Relaxed structures from a DFT study of interstitial Pt in ZnO (P63mc)

They can include metastable forms and reference structures, such as a clean host or a free molecule. Learned potentials proposed many of the starting structures, and made any amorphous part.

A periodic cell (O36PtZn36), relaxed in r2SCAN with forces of up to 0.37 eV/Å left:
73
Lattice="9.7064 0 0 4.8532 8.406 0 0 0 10.4233" pbc="T T T"
Zn 6.518 1.848 0.01
Zn 3.219 1.874 0.006
Zn 4.843 4.689 0.021
Zn 11.326 4.676 0.02
Zn 9.725 7.458 0.003
O 12.976 6.945 1.749
Pt 9.079 0.307 1.845
O 10.085 2.07 1.785
O 3.237 1.88 1.971
O 6.252 1.994 1.972
O 4.86 4.642 1.984
O 8.132 4.615 1.978
O 11.319 4.664 1.984
O 6.68 7.356 1.961
O 9.78 7.471 1.984
Zn 1.738 0.838 2.632
Zn 4.749 0.899 2.599
Zn 3.227 3.742 2.573
Zn 9.741 3.737 2.63
Zn 6.468 3.835 2.608
Zn 5.015 6.461 2.645
Zn 8.24 6.453 2.626
Zn 11.347 6.505 2.626
Zn 7.45 1.274 3.198
O 1.65 0.907 4.599
O 4.858 0.933 4.583
O 3.247 3.73 4.564
O 6.485 3.737 4.592
O 9.718 3.717 4.596
O 4.902 6.516 4.609
O 8.157 6.503 4.595
O 11.354 6.556 4.592
O 7.974 1.002 4.971
Zn 3.236 1.882 5.223
Zn 9.757 1.852 5.211
Zn 4.846 4.659 5.225
Zn 11.348 4.675 5.193
Zn 6.537 7.438 5.198
Zn 12.998 7.44 5.209
Zn 9.738 7.482 5.246
Zn 8.109 4.648 5.254
Zn 6.272 1.988 5.437
O 3.26 1.874 7.185
O 9.747 1.861 7.181
O 4.862 4.643 7.185
O 8.086 4.657 7.209
O 11.345 4.657 7.153
O 6.516 7.447 7.157
O 12.963 7.432 7.181
O 9.714 7.488 7.202
O 6.402 1.908 7.332
Zn 8.077 0.932 7.68
Zn 1.65 0.904 7.771
Zn 3.238 3.734 7.838
Zn 9.727 3.734 7.776
Zn 4.895 6.521 7.766
Zn 8.115 6.525 7.832
Zn 11.325 6.519 7.774
Zn 4.816 0.915 7.913
Zn 6.472 3.779 7.914
O 8.062 0.955 9.637
O 1.662 0.9 9.729
O 9.723 3.77 9.732
O 4.91 6.514 9.722
O 11.294 6.513 9.729
O 3.236 3.74 9.802
O 8.117 6.528 9.79
O 4.855 0.931 9.864
O 6.481 3.745 9.866
Zn 9.729 1.882 10.238
Zn 12.941 7.447 10.217
Zn 8.122 4.67 10.42
Zn 6.489 7.462 10.421

A periodic cell (O36PtZn36, charge +1, atomic moments summing to 1 μB), relaxed in r2SCAN with forces of up to 0.59 eV/Å left:
73
Lattice="9.7064 0 0 4.8532 8.406 0 0 0 10.4233" pbc="T T T"
Zn 11.338 4.67 0.003
O 10.016 2.026 1.792
O 12.964 7.065 1.771
Pt 9.029 0.35 1.89
O 3.228 1.882 1.965
O 6.271 1.981 1.962
O 8.124 4.61 1.976
O 4.838 4.66 1.965
O 11.324 4.656 1.971
O 6.657 7.367 1.967
O 9.776 7.466 1.978
Zn 1.778 0.827 2.639
Zn 4.749 0.895 2.593
Zn 3.226 3.737 2.593
Zn 6.45 3.835 2.599
Zn 9.735 3.752 2.632
Zn 5.032 6.439 2.646
Zn 8.233 6.45 2.626
Zn 11.319 6.485 2.63
Zn 7.403 1.304 3.257
O 1.644 0.912 4.586
O 4.877 0.939 4.575
O 3.251 3.731 4.568
O 6.483 3.732 4.581
O 9.721 3.708 4.585
O 4.893 6.531 4.591
O 8.155 6.507 4.587
O 11.364 6.556 4.582
O 7.988 0.998 4.984
Zn 3.243 1.879 5.221
Zn 9.767 1.859 5.25
Zn 8.109 4.65 5.242
Zn 4.849 4.667 5.224
Zn 11.347 4.671 5.194
Zn 6.539 7.441 5.203
Zn 12.993 7.434 5.25
Zn 9.743 7.482 5.238
Zn 6.267 2.002 5.475
O 3.257 1.865 7.18
O 9.745 1.856 7.214
O 4.863 4.644 7.182
O 8.085 4.655 7.198
O 11.342 4.652 7.152
O 6.515 7.443 7.157
O 12.96 7.43 7.214
O 9.716 7.483 7.192
O 6.404 1.901 7.36
Zn 8.072 0.929 7.694
Zn 1.657 0.893 7.774
Zn 3.238 3.727 7.824
Zn 9.721 3.742 7.773
Zn 4.901 6.516 7.767
Zn 8.119 6.521 7.824
Zn 11.312 6.508 7.771
Zn 4.807 0.901 7.911
Zn 6.474 3.783 7.91
O 1.669 0.896 9.743
O 8.074 0.948 9.671
O 9.728 3.768 9.742
O 4.925 6.518 9.735
O 11.311 6.511 9.739
O 3.244 3.737 9.793
O 8.133 6.523 9.786
O 4.859 0.925 9.863
O 6.492 3.746 9.862
Zn 9.747 1.885 10.164
Zn 12.958 7.432 10.151
Zn 3.235 1.877 10.416
Zn 6.506 1.856 10.409
Zn 4.853 4.676 10.416
Zn 8.126 4.672 10.417
Zn 6.519 7.454 10.409
Zn 9.735 7.456 10.419

A periodic cell (O36PtZn36, charge +1, atomic moments summing to 1 μB), relaxed in r2SCAN with forces of up to 0.14 eV/Å left:
73
Lattice="9.7064 0 0 4.8532 8.406 0 0 0 10.4233" pbc="T T T"
Zn 6.506 7.407 0.002
Zn 12.903 7.407 0.002
Zn 8.054 4.69 0.085
Zn 11.36 4.698 0.084
Pt 9.711 2.695 0.848
O 3.203 1.916 1.973
O 6.494 1.914 1.975
O 4.851 4.691 1.955
O 6.449 7.539 1.963
O 9.704 7.547 1.956
O 12.954 7.535 1.962
O 8.053 4.807 2.072
O 11.347 4.809 2.072
Zn 4.846 1.005 2.551
O 9.705 1.893 2.602
Zn 3.235 3.785 2.608
Zn 6.463 3.782 2.61
Zn 4.85 6.55 2.561
Zn 8.085 6.678 2.622
Zn 11.319 6.677 2.624
Zn 1.707 0.916 2.714
Zn 7.996 0.916 2.708
Zn 9.696 4.127 2.918
O 4.847 0.955 4.523
O 4.849 6.539 4.531
O 3.239 3.787 4.574
O 6.46 3.783 4.575
O 8.117 6.578 4.584
O 11.286 6.577 4.584
O 1.657 0.933 4.701
O 8.04 0.929 4.697
O 9.701 3.803 4.813
Zn 3.294 1.938 5.181
Zn 6.408 1.932 5.178
Zn 9.7 1.868 5.162
Zn 4.852 4.699 5.239
Zn 6.462 7.427 5.179
Zn 12.943 7.426 5.181
Zn 8.017 4.745 5.26
Zn 11.388 4.744 5.261
Zn 9.702 7.537 5.252
O 3.302 1.916 7.14
O 6.378 1.912 7.138
O 6.472 7.339 7.138
O 12.914 7.343 7.138
O 11.327 4.649 7.214
O 4.843 4.658 7.202
O 8.06 4.651 7.213
O 9.694 7.489 7.222
O 9.693 1.737 7.288
Zn 1.803 0.805 7.519
Zn 7.873 0.806 7.541
Zn 9.692 3.701 7.623
Zn 3.233 3.741 7.845
Zn 6.448 3.736 7.845
Zn 4.836 6.51 7.83
Zn 11.281 6.501 7.846
Zn 4.837 0.942 7.885
Zn 8.105 6.502 7.852
Zn 9.708 1.259 9.369
O 1.819 0.74 9.536
O 7.888 0.747 9.55
O 9.707 3.785 9.634
O 4.85 0.975 9.839
O 3.212 3.738 9.815
O 6.489 3.738 9.815
O 4.849 6.533 9.803
O 8.125 6.493 9.814
O 11.282 6.498 9.81
Zn 3.174 1.863 10.416
Zn 6.524 1.863 10.419
Zn 4.851 4.646 10.413
Zn 9.705 7.508 10.408

A periodic cell (O36PtZn36), relaxed in r2SCAN with forces of up to 0.35 eV/Å left:
73
Lattice="9.7064 0 0 4.8532 8.406 0 0 0 10.4233" pbc="T T T"
Zn 6.571 1.889 0.039
Zn 8.11 4.661 0.019
Zn 9.737 7.37 0.037
Zn 12.994 7.44 0.052
O 9.572 1.916 1.916
O 4.934 4.714 1.926
O 11.208 4.747 1.924
O 6.469 7.376 1.919
O 3.123 1.931 2.047
O 6.473 1.889 1.985
O 8.075 4.674 1.981
O 9.685 7.446 1.983
O 12.958 7.455 2.025
Zn 1.421 0.837 2.287
Zn 3.219 3.951 2.284
Zn 4.821 0.941 2.402
Zn 6.476 3.731 2.633
Zn 9.676 3.739 2.617
Zn 8.087 6.53 2.634
Zn 8.036 0.922 2.661
Zn 4.87 6.526 2.692
Zn 11.3 6.573 2.665
Zn 2.744 2.163 4.171
O 1.335 0.87 4.289
O 3.159 4.029 4.29
O 4.93 0.88 4.351
O 8.023 0.929 4.619
O 6.466 3.723 4.596
O 9.707 3.735 4.589
O 4.897 6.519 4.643
O 8.094 6.541 4.597
O 11.294 6.596 4.623
Zn 9.631 1.865 5.213
Zn 4.807 4.599 5.199
Zn 8.067 4.679 5.196
Zn 11.291 4.736 5.217
Zn 12.97 7.458 5.196
Zn 6.522 7.568 5.2
Zn 6.425 1.869 5.272
Zn 9.68 7.501 5.29
Pt 3.929 1.458 6.059
O 9.789 1.835 7.174
O 4.893 4.63 7.181
O 8.12 4.646 7.164
O 11.394 4.61 7.178
O 13.012 7.429 7.171
O 6.521 7.455 7.182
O 6.611 1.81 7.284
O 9.82 7.362 7.3
Zn 8.213 0.86 7.827
Zn 6.514 3.696 7.791
Zn 9.737 3.717 7.76
Zn 4.915 6.496 7.763
Zn 8.133 6.507 7.797
Zn 11.452 6.459 7.83
Zn 1.619 0.866 7.896
O 3.288 1.838 7.935
Zn 3.296 3.769 7.897
Zn 5.146 0.754 8.114
O 9.703 3.737 9.734
O 4.865 6.528 9.738
O 8.107 0.878 9.793
O 6.519 3.719 9.768
O 8.122 6.506 9.771
O 11.379 6.543 9.796
O 1.576 0.891 9.926
O 3.256 3.796 9.928
O 4.925 0.889 10.036
Zn 3.239 1.868 10.309
Zn 9.666 1.896 10.381
Zn 4.944 4.689 10.387
Zn 11.281 4.687 10.388
Zn 6.496 7.39 10.379

A periodic cell (O36PtZn36, charge +1, atomic moments summing to 1 μB), relaxed in r2SCAN with forces of up to 0.23 eV/Å left:
73
Lattice="9.7064 0 0 4.8532 8.406 0 0 0 10.4233" pbc="T T T"
Zn 6.567 1.888 0.05
Zn 8.112 4.662 0.024
Zn 9.736 7.379 0.049
Zn 12.998 7.439 0.042
O 9.591 1.909 1.919
O 4.933 4.705 1.921
O 11.217 4.737 1.925
O 6.474 7.376 1.914
O 6.459 1.883 1.999
O 8.077 4.671 1.988
O 9.682 7.463 1.998
O 12.961 7.453 2.01
O 3.122 1.929 2.074
Zn 1.415 0.817 2.321
Zn 3.225 3.96 2.309
Zn 4.815 0.946 2.426
Zn 8.043 0.917 2.627
Zn 6.478 3.733 2.631
Zn 9.678 3.736 2.614
Zn 8.086 6.523 2.628
Zn 11.308 6.572 2.63
Zn 4.867 6.523 2.664
Zn 2.654 2.208 4.175
O 1.349 0.853 4.33
O 3.17 4.019 4.323
O 4.951 0.872 4.414
O 8.044 0.912 4.591
O 6.467 3.715 4.601
O 9.712 3.731 4.589
O 4.898 6.513 4.619
O 8.103 6.547 4.598
O 11.316 6.585 4.594
Zn 9.627 1.864 5.215
Zn 4.825 4.621 5.2
Zn 8.074 4.678 5.197
Zn 11.288 4.74 5.221
Zn 12.982 7.448 5.192
Zn 6.502 7.523 5.202
Zn 6.526 1.885 5.289
Zn 9.716 7.41 5.297
Pt 3.966 1.437 6.007
O 9.764 1.849 7.172
O 4.881 4.617 7.18
O 11.371 4.624 7.178
O 8.107 4.659 7.162
O 13.009 7.43 7.165
O 6.525 7.471 7.181
O 6.599 1.82 7.279
O 9.809 7.377 7.287
Zn 8.204 0.857 7.835
O 3.255 1.856 7.752
Zn 6.514 3.712 7.816
Zn 9.716 3.728 7.772
Zn 4.916 6.494 7.759
Zn 8.125 6.508 7.819
Zn 11.446 6.469 7.838
Zn 1.56 0.867 7.911
Zn 3.266 3.815 7.917
Zn 5.173 0.743 8.122
O 9.705 3.738 9.74
O 4.87 6.529 9.731
O 8.106 0.883 9.795
O 6.518 3.716 9.782
O 8.126 6.512 9.783
O 11.374 6.545 9.798
O 1.598 0.909 9.894
O 3.255 3.773 9.902
O 4.905 0.904 10.015
Zn 3.236 1.872 10.379
Zn 9.671 1.897 10.385
Zn 4.942 4.691 10.385
Zn 11.283 4.686 10.39
Zn 6.496 7.4 10.376

A periodic cell (O36PtZn36, charge +3, atomic moments summing to 0.9 μB), relaxed in r2SCAN with forces of up to 0.26 eV/Å left:
73
Lattice="9.7064 0 0 4.8532 8.406 0 0 0 10.4233" pbc="T T T"
Zn 6.328 1.967 0.011
Zn 11.326 4.638 0.02
Zn 8.075 4.659 0.041
Zn 9.675 7.487 0.025
Zn 3.188 1.901 0.091
Zn 4.828 4.754 0.052
Pt 5.02 8.398 0.886
O 3.25 1.852 2.045
O 6.484 1.869 1.967
O 8.15 4.613 1.993
O 11.368 4.634 1.975
O 4.874 4.685 2.002
O 9.769 7.45 1.978
O 13.149 7.543 1.958
O 9.806 1.634 2.124
O 6.498 7.482 2.322
Zn 9.768 3.65 2.545
Zn 4.882 0.916 2.605
Zn 3.284 3.721 2.632
Zn 6.485 3.732 2.602
Zn 8.168 6.481 2.61
Zn 11.355 6.487 2.566
Zn 7.993 0.997 2.772
Zn 4.921 6.397 2.866
Zn 1.817 0.95 2.969
O 9.751 3.678 4.519
O 11.384 6.537 4.509
O 4.856 0.941 4.562
O 3.28 3.738 4.593
O 6.461 3.755 4.559
O 8.141 6.519 4.599
O 8.058 0.946 4.705
O 4.879 6.534 4.795
O 1.651 0.924 4.912
Zn 8.124 4.617 5.105
Zn 11.352 4.663 5.135
Zn 9.774 7.487 5.135
Zn 6.414 1.921 5.222
Zn 12.928 7.468 5.25
Zn 3.337 1.922 5.29
Zn 9.675 1.885 5.265
Zn 4.875 4.623 5.305
Zn 6.554 7.401 5.292
O 8.056 4.602 7.08
O 11.347 4.66 7.11
O 9.743 7.52 7.108
O 6.353 1.93 7.181
O 12.886 7.477 7.239
O 3.242 1.902 7.267
O 9.643 1.88 7.317
O 4.83 4.69 7.278
O 6.505 7.434 7.408
Zn 1.616 0.978 7.522
Zn 8.267 6.417 7.629
Zn 7.927 0.956 7.659
Zn 9.713 3.834 7.709
Zn 4.768 6.54 7.722
Zn 6.458 3.761 7.848
Zn 11.265 6.49 7.759
Zn 4.825 0.92 7.875
Zn 3.214 3.759 7.88
Zn 6.691 7.4 9.565
O 7.885 1.001 9.674
O 9.702 3.834 9.714
O 8.249 6.425 9.653
O 11.214 6.464 9.742
O 4.761 0.934 9.841
Zn 9.529 1.994 9.787
O 3.25 3.75 9.848
O 6.429 3.825 9.818
O 4.841 6.735 9.933
O 1.512 0.897 9.955
Zn 12.644 7.537 10.192

A periodic cell (O70PtZn70), relaxed in r2SCAN with forces of up to 0.14 eV/Å left:
141
Lattice="9.7064 5.604 -5.2116 3.2355 11.208 5.2116 11.3242 -2.802 5.2116" pbc="T T T"
O 11.326 4.568 -3.32
O 8.126 4.66 -3.259
O 9.612 7.526 -3.335
Zn 11.138 6.426 -2.919
Zn 6.522 3.71 -2.636
Zn 9.712 3.697 -2.59
Zn 8.088 6.511 -2.6
Zn 12.408 7.781 -1.014
O 11.016 6.477 -0.924
O 12.856 9.637 -0.903
O 14.744 6.452 -0.829
O 6.514 3.726 -0.666
O 1.596 0.935 -0.562
O 9.735 3.747 -0.624
O 16.152 3.738 -0.592
O 12.933 3.751 -0.619
O 8.019 6.521 -0.633
O 9.72 9.336 -0.637
O 14.57 12.102 -0.583
O 11.288 12.204 -0.611
Zn 4.915 4.663 -0.065
Zn 3.216 1.879 0.001
Zn 6.49 1.875 -0.025
Zn 9.708 1.885 -0.003
Zn 12.939 1.89 0.013
Zn 8.115 4.663 0.011
Zn 17.77 4.685 -0.002
Zn 11.356 4.772 -0.015
Zn 6.44 7.465 0.041
Zn 9.606 7.47 0.011
Zn 14.503 10.184 0.025
Zn 8.117 10.288 0.027
Zn 11.285 10.356 0.019
Zn 12.954 13.065 -0.014
Zn 14.54 4.666 0.069
Zn 16.191 7.499 0.099
Pt 13.672 7.062 0.82
O 4.831 -0.935 1.943
O 6.481 1.896 1.938
O 4.956 4.716 1.908
O 16.205 1.814 1.989
O 9.68 1.872 1.971
O 12.947 1.886 1.996
O 8.097 4.672 1.985
O 11.306 4.67 1.961
O 17.814 4.66 1.98
O 6.484 7.474 2.006
O 9.699 7.464 1.968
O 19.442 7.5 1.992
O 8.121 10.279 2.002
O 11.338 10.265 1.972
O 14.568 10.278 1.998
O 17.786 10.286 1.998
O 9.708 13.051 1.982
O 12.946 13.052 1.971
O 16.185 13.073 2.007
O 3.152 1.929 2.067
O 14.634 4.58 2.077
O 16.308 7.458 2.109
Zn 3.248 3.97 2.322
Zn 4.861 0.945 2.46
Zn 14.56 0.947 2.615
Zn 8.069 0.957 2.643
Zn 11.307 0.957 2.561
Zn 6.494 3.728 2.64
Zn 9.704 3.729 2.609
Zn 16.257 3.664 2.622
Zn 12.934 3.77 2.604
Zn 8.088 6.526 2.628
Zn 21.045 6.547 2.594
O 12.938 7.464 2.648
Zn 6.507 9.334 2.614
Zn 9.733 9.325 2.619
Zn 16.179 9.34 2.644
Zn 19.397 9.356 2.632
Zn 8.091 12.145 2.625
Zn 11.333 12.133 2.601
Zn 14.569 12.146 2.621
Zn 17.794 12.141 2.642
Zn 16.186 14.94 2.623
Zn 4.886 6.544 2.665
Zn 11.256 6.494 2.676
Zn 17.907 6.497 2.669
Zn 12.954 9.403 2.68
Zn 14.832 6.383 2.893
O 9.657 -1.876 4.543
O 11.289 0.964 4.535
O 3.215 9.32 4.542
O 14.555 0.949 4.619
O 8.086 0.956 4.615
O 6.469 3.741 4.606
O 9.687 3.749 4.586
O 16.172 3.733 4.595
O 12.912 3.787 4.582
O 8.087 6.546 4.596
O 17.83 6.534 4.646
O 6.487 9.304 4.581
O 19.397 9.345 4.611
O 9.713 9.35 4.586
O 16.177 9.352 4.628
O 17.785 12.144 4.619
O 8.067 12.156 4.62
O 11.331 12.15 4.57
O 14.566 12.155 4.601
O 21.016 12.165 4.583
O 11.256 6.532 4.666
O 12.935 9.407 4.676
O 14.638 6.502 4.799
Zn 11.244 -0.898 5.114
Zn 12.889 1.909 5.122
Zn 12.932 7.477 5.118
Zn 4.847 10.211 5.127
Zn 9.692 1.894 5.23
Zn 8.076 4.689 5.233
Zn 6.467 7.444 5.247
Zn 8.083 10.258 5.19
Zn 20.999 10.314 5.215
Zn 19.405 13.086 5.218
Zn 22.652 13.076 5.181
Zn 14.55 4.601 5.29
Zn 11.287 4.679 5.258
Zn 9.675 7.499 5.265
Zn 16.245 7.51 5.299
Zn 11.304 10.304 5.255
Zn 14.568 10.296 5.251
Zn 17.791 10.285 5.251
O 12.867 1.94 7.093
O 12.933 7.478 7.147
O 11.297 4.697 7.227
O 9.681 7.502 7.235
O 11.281 10.303 7.225
O 14.56 10.278 7.232
O 17.791 10.277 7.235
O 14.567 4.629 7.254
O 16.203 7.486 7.271
Zn 12.903 3.764 7.847
Zn 14.536 6.539 7.765
Zn 11.324 6.578 7.81
Zn 12.907 9.335 7.77
Zn 9.67 9.368 7.858
Zn 16.17 9.355 7.863

A periodic cell (O70PtZn70, charge +1, atomic moments summing to 1 μB), relaxed in r2SCAN with forces of up to 0.11 eV/Å left:
141
Lattice="9.7064 5.604 -5.2116 3.2355 11.208 5.2116 11.3242 -2.802 5.2116" pbc="T T T"
O 11.344 4.666 -3.257
O 8.083 4.657 -3.248
O 9.707 7.443 -3.205
Zn 9.719 3.728 -2.749
Zn 6.464 3.748 -2.601
Zn 8.092 6.515 -2.577
Zn 11.331 6.525 -2.588
O 9.729 3.957 -0.783
O 9.676 9.325 -0.654
O 12.953 9.322 -0.672
O 1.608 0.934 -0.634
O 6.482 3.726 -0.621
O 12.94 3.746 -0.613
O 16.181 3.74 -0.607
O 14.57 6.528 -0.634
O 17.779 6.508 -0.574
O 8.081 6.55 -0.602
O 11.348 6.572 -0.612
O 11.321 12.138 -0.552
O 12.941 14.912 -0.567
Zn 11.317 10.212 -0.09
Zn 14.574 10.223 -0.081
Zn 6.516 1.846 -0.025
Zn 3.229 1.864 -0.009
Zn 12.88 1.873 0.002
Zn 4.85 4.651 0.012
Zn 14.574 4.671 0.028
Zn 6.459 7.471 0.018
Zn 9.711 7.476 0.007
Zn 12.98 7.484 0.012
Zn 16.175 7.453 0.041
Zn 8.088 10.288 -0.007
Zn 12.954 13.044 0.032
Zn 8.014 4.729 0.063
Zn 17.798 4.651 0.055
Zn 11.421 4.761 0.09
Pt 9.73 2.75 0.762
O 11.323 10.172 1.889
O 14.588 10.173 1.893
O 9.613 13.131 1.895
O 16.277 13.144 1.917
O 4.865 -0.914 1.976
O 3.228 1.854 1.966
O 6.487 1.855 1.952
O 12.922 1.879 1.982
O 16.169 1.877 2.005
O 17.799 4.643 2.02
O 1.608 4.675 2.028
O 4.865 4.661 1.993
O 14.551 4.653 1.999
O 16.183 7.429 2.005
O 6.432 7.513 1.997
O 9.71 7.479 1.983
O 12.985 7.483 1.983
O 19.4 7.469 1.955
O 8.096 10.306 1.968
O 17.763 10.293 2.028
O 8.044 4.781 2.054
O 11.376 4.791 2.082
O 12.954 12.968 2.111
Zn 11.114 12.036 2.316
Zn 14.794 12.028 2.34
O 9.7 1.833 2.458
Zn 4.85 0.949 2.6
Zn 14.553 0.947 2.611
Zn 3.234 3.719 2.571
Zn 6.489 3.712 2.602
Zn 16.167 3.736 2.639
Zn 4.859 6.521 2.633
Zn 14.562 6.512 2.638
Zn 17.814 6.52 2.619
Zn 20.998 6.524 2.58
Zn 8.058 6.651 2.633
Zn 9.685 9.341 2.605
Zn 12.958 9.343 2.595
Zn 16.189 9.281 2.635
Zn 19.392 9.327 2.578
Zn 6.475 9.386 2.586
Zn 8.044 12.168 2.607
Zn 16.195 14.977 2.623
Zn 8 0.854 2.681
Zn 11.411 0.873 2.696
Zn 12.938 3.734 2.66
Zn 11.36 6.663 2.672
Zn 17.828 12.156 2.654
Zn 9.706 4.108 2.875
Zn 12.943 12.369 4.203
O 11.111 11.916 4.325
O 14.776 11.923 4.341
O 9.707 -1.862 4.593
O 14.552 0.936 4.594
O 6.499 3.694 4.573
O 12.948 3.728 4.633
O 16.177 3.719 4.616
O 4.874 6.534 4.633
O 8.096 6.523 4.595
O 14.561 6.508 4.612
O 17.812 6.518 4.594
O 11.346 6.557 4.642
O 9.648 9.276 4.573
O 12.941 9.346 4.577
O 16.213 9.264 4.601
O 19.381 9.338 4.559
O 6.478 9.374 4.557
O 8.086 12.159 4.577
O 17.779 12.164 4.619
O 21.015 12.177 4.583
O 11.354 0.914 4.656
O 9.719 3.804 4.755
Zn 20.977 10.302 5.122
Zn 9.707 1.871 5.169
Zn 16.195 7.411 5.232
Zn 6.516 7.522 5.154
Zn 12.979 7.475 5.247
Zn 11.258 10.164 5.22
Zn 14.614 10.174 5.233
Zn 4.867 10.283 5.188
Zn 8.091 10.297 5.211
Zn 17.782 10.287 5.208
Zn 19.395 13.083 5.246
Zn 22.633 13.083 5.197
Zn 11.327 -0.96 5.251
Zn 12.955 1.868 5.27
Zn 14.572 4.648 5.26
Zn 8.031 4.686 5.279
Zn 11.387 4.701 5.311
Zn 9.698 7.437 5.252
O 14.561 4.657 7.241
O 9.72 7.478 7.215
O 12.969 7.484 7.219
O 16.154 7.471 7.208
O 11.306 10.251 7.177
O 14.549 10.274 7.188
O 17.757 10.293 7.188
O 11.338 4.679 7.275
Zn 11.339 6.569 7.827
Zn 9.68 9.334 7.849
Zn 16.168 9.332 7.819
Zn 12.93 9.353 7.838
Zn 12.951 3.732 7.874
Zn 14.564 6.523 7.863

A periodic cell (O36PtZn36), relaxed in r2SCAN with forces of up to 0.64 eV/Å left:
73
Lattice="9.7064 0 0 4.8532 8.406 0 0 0 10.4233" pbc="T T T"
Zn 6.455 1.893 0.015
Zn 9.693 1.877 0.003
Zn 8.039 4.707 0.017
Zn 11.327 4.678 0.009
Zn 6.438 7.505 0.029
Zn 9.662 7.528 0.019
Zn 12.939 7.494 0.003
O 3.229 1.419 1.774
O 5.249 4.922 1.765
Pt 4.196 3.19 1.865
O 6.649 1.781 1.977
O 9.744 1.89 1.983
O 8.08 4.715 1.981
O 11.078 4.826 1.971
O 12.952 7.437 1.983
O 6.436 7.503 1.99
O 9.672 7.492 1.984
Zn 1.604 0.931 2.63
Zn 8.211 0.869 2.631
Zn 6.582 3.674 2.647
Zn 9.585 3.719 2.607
Zn 4.857 6.564 2.633
Zn 8.047 6.576 2.582
Zn 11.278 6.672 2.607
Zn 4.971 0.903 2.656
Zn 2.586 4.113 3.185
O 8.118 0.93 4.598
O 1.607 0.973 4.595
O 4.861 0.951 4.62
O 6.476 3.748 4.609
O 9.678 3.76 4.59
O 4.819 6.545 4.596
O 8.068 6.568 4.571
O 11.296 6.572 4.59
O 3.087 3.836 4.965
Zn 3.242 1.871 5.215
Zn 6.502 1.874 5.201
Zn 4.87 4.683 5.213
Zn 8.062 4.722 5.233
Zn 6.449 7.494 5.192
Zn 9.664 7.498 5.24
Zn 9.703 1.901 5.252
Zn 12.919 7.482 5.253
Zn 11.092 4.822 5.436
O 3.213 1.863 7.186
O 6.475 1.869 7.16
O 9.671 1.9 7.206
O 4.851 4.692 7.183
O 8.069 4.701 7.192
O 6.45 7.485 7.152
O 9.674 7.477 7.199
O 12.895 7.481 7.207
O 11.208 4.734 7.332
Zn 3.18 3.77 7.686
Zn 1.58 0.936 7.779
Zn 8.068 0.94 7.84
Zn 4.853 0.952 7.776
Zn 6.458 3.729 7.776
Zn 4.832 6.565 7.777
Zn 8.046 6.562 7.839
Zn 9.621 3.732 7.914
Zn 11.283 6.603 7.919
O 3.168 3.789 9.64
O 1.561 0.936 9.735
O 4.874 0.95 9.732
O 6.485 3.731 9.731
O 4.835 6.604 9.732
O 8.079 0.949 9.797
O 8.056 6.573 9.805
O 9.67 3.756 9.864
O 11.296 6.576 9.868
Zn 3.2 1.881 10.236
Zn 4.838 4.712 10.23

A periodic cell (O36PtZn36, charge +1, atomic moments summing to 1 μB), relaxed in r2SCAN with forces of up to 0.35 eV/Å left:
73
Lattice="9.7064 0 0 4.8532 8.406 0 0 0 10.4233" pbc="T T T"
Zn 6.569 1.89 0.046
Zn 8.114 4.653 0.028
Zn 9.735 7.378 0.048
Zn 12.999 7.438 0.044
O 9.58 1.909 1.922
O 4.928 4.701 1.93
O 11.21 4.737 1.928
O 6.465 7.362 1.923
O 6.455 1.879 2
O 8.07 4.665 1.993
O 9.677 7.458 2.002
O 12.953 7.451 2.015
O 3.113 1.92 2.071
Zn 1.4 0.807 2.317
Zn 3.218 3.954 2.311
Zn 4.811 0.941 2.416
Zn 8.037 0.915 2.637
Zn 6.472 3.728 2.642
Zn 9.674 3.734 2.624
Zn 8.08 6.519 2.636
Zn 11.303 6.57 2.639
Zn 4.855 6.518 2.679
Zn 2.697 2.178 4.155
O 1.35 0.855 4.324
O 3.165 4.008 4.324
O 4.904 0.899 4.419
O 8.03 0.917 4.602
O 6.461 3.717 4.61
O 9.703 3.734 4.597
O 4.888 6.513 4.634
O 8.097 6.555 4.604
O 11.302 6.591 4.603
Zn 9.632 1.864 5.211
Zn 4.814 4.614 5.205
Zn 8.066 4.685 5.199
Zn 11.287 4.733 5.216
Zn 6.497 7.53 5.2
Zn 12.969 7.452 5.2
Zn 6.506 1.888 5.296
Zn 9.703 7.43 5.299
Pt 3.974 1.445 6.059
O 9.763 1.848 7.17
O 4.878 4.619 7.185
O 11.369 4.62 7.177
O 8.103 4.658 7.166
O 13.006 7.43 7.172
O 6.522 7.467 7.18
O 6.602 1.82 7.283
O 9.809 7.372 7.288
Zn 8.208 0.86 7.84
O 3.251 1.856 7.802
Zn 6.509 3.712 7.822
Zn 9.714 3.725 7.775
Zn 4.914 6.496 7.765
Zn 8.123 6.51 7.822
Zn 11.446 6.463 7.842
Zn 1.556 0.862 7.908
Zn 3.264 3.82 7.927
Zn 5.181 0.737 8.123
O 9.707 3.733 9.744
O 4.869 6.525 9.737
O 8.107 0.883 9.802
O 6.515 3.718 9.787
O 8.126 6.505 9.788
O 11.373 6.546 9.803
O 1.593 0.893 9.895
O 3.254 3.772 9.915
O 4.909 0.902 10.02
Zn 3.23 1.863 10.365
Zn 9.676 1.893 10.387
Zn 4.941 4.69 10.393
Zn 11.281 4.687 10.392
Zn 6.497 7.386 10.387
